crystal  space group  lab value  functional  remark  highest phonon wavenumber at q = 0 (without LO–TO splitting) [1/cm]
SbSeI  Pnma  SbSeI (Pnma): highest zone-centre phonon = 206 cm⁻¹ (film, Raman scattering)  BEEF-vdW  without LO-TO splitting  210
stibnite-type Bi2S3  -  -  optB86b-vdW  without LO-TO splitting  287
orthorhombic Cs2SO4  -  -  optB86b-vdW  without LO-TO splitting  1085
ZrSnS3  Pnma  highest zone-centre phonon = 331.5 cm⁻¹ (single crystal, 5 K, Raman)  SCAN  without LO-TO splitting  334